Simulation summary

V₇(PO₄)₆ (P1̄) was studied in r²SCAN+U, where its V/N equals 11.2 Å³/atom.
Within HSEsol, CuNbO3 (R3c) is found to have a V/N of 10.8 Å³/atom. When CuNbO3 (C2/m) is measured, the volume is 13.54 Å³/atom (diffraction).
Within r²SCAN+D4, TiNb2Te6 (C2/m) is found to have a V/N of 27.7 Å³/atom.
CuAlTeS (I2₁2₁2₁) was studied in r²SCAN+rVV10, where its V/N equals 22.3 Å³/atom.
Within r²SCAN+U, Ba₂YV₃O₁₁ (P2₁/c) is found to have a V/N of 15.1 Å³/atom.
Within r²SCAN, WC-type osmium monoboride is found to have a V/N of 10.3 Å³/atom.
Within r²SCAN, KCu2NbS4 (Ama2) is found to have a V/N of 23.6 Å³/atom.
Within r²SCAN+rVV10, LiUF₅ (I4₁/a) is found to have a V/N of 12.6 Å³/atom. In the lab, it shows a volume of 12.83 Å³/atom (100 K, diffraction).
In₃Ga₅O₁₂ (Ia3̄d) was studied in r²SCAN, where its V/N equals 11.1 Å³/atom.
Within r²SCAN, Co₅Ir₄ (I4/mmm) is found to have a V/N of 12.5 Å³/atom.
BiS2 (C2/m) was studied in r²SCAN+D4, where its V/N equals 24.2 Å³/atom.
NdVGe₃ (P6₃/mmc) was studied in PBEsol, where its V/N equals 18.4 Å³/atom.